Computed values

KTO (KTaO<sub>3</sub>) (Pm-3m), +2.4% [001] uniaxial strain by r2SCAN -> calculated E<sub>g</sub> (direct) 3.185 eV [experimental value: unstrained KTaO3 (Pm-3m): smallest direct gap = 4.15 eV (295 K, spectroscopic ellipsometry)]
As<sub>2</sub>BaCaCd (Cmc2<sub>1</sub>) by M11 -> calculated E<sub>g</sub> (direct) 5.570 eV
La4S2TeSeH4 (C2/m), +2.4% biaxial strain in the (001) plane by PBEsol -> calculated E<sub>g</sub> (direct) 1.893 eV
F<sub>6</sub>SnSr (P312), +5.4% shear deformation between [11-20] and [1-100] by HSE06 -> calculated E<sub>g</sub> (direct) 8.045 eV
wurtzite gallium(III) nitride (P6<sub>3</sub>mc), +3% (11-20) biaxial strain by WC -> calculated E<sub>g</sub> (direct) 1.342 eV [experimental value: unstrained GaN (wurtzite, P63mc): band gap = 3.42 eV]
Ag<sub>2</sub>GaLuSe<sub>2</sub>Te<sub>2</sub> (C2) by HSE06 -> calculated E<sub>g</sub> (direct) 1.987 eV
Mg2Cd2Hg2TeS5 (C2), -3% uniaxial strain along [010] by LAK -> calculated E<sub>g</sub> (direct) 1.385 eV
ferroelectric lithium tantalate, +3% (0001) biaxial strain by PBEsol -> calculated E<sub>g</sub> (direct) 3.608 eV [experimental value: unstrained LiTaO3 (R3c): smallest direct gap = 4.9 eV (298 K)]